{"formula": "GdPt2", "sg": "Fd-3m", "xc": "HSE06+D3", "Gd spin moment [μB]": 7.08}
{"formula": "SbSeI", "sg": "Pnma", "lab value": "volume = 31.15 Å³/atom (diffraction)", "xc": "PBE", "volume [Å3/atom]": 36}